Computed values

1. ZnCdSSe (space group R3m), neutral missing Zn atom (VZn) (site 2 of 4), 48-atom cell: HSE06 (remark: doubtful: the moment doesn't fit the electron count, so bands are partly filled on this k-mesh) computed maximum bandgap in the neighbourhood of the Fermi energy 1.414 eV, computed electronic gap between occupied and empty levels 0.000 eV, total magnetization of the cell 1 Bohr magnetons, maximum local spin moment 0.438 Bohr magnetons [expt.: Cd0.5Zn0.5S0.5Se0.5 (wurtzite, P63mc): band gap 2.45 eV (film, 300 K, optical transmission)]
2. Mg-Y-Cu compound Mg₃YCu₃, thin (0001)-oriented layer, about 9 Å thick (on the ordered crystal's own axes), with Zn for the outermost Mg: r2SCAN vacuum work function 3.86 eV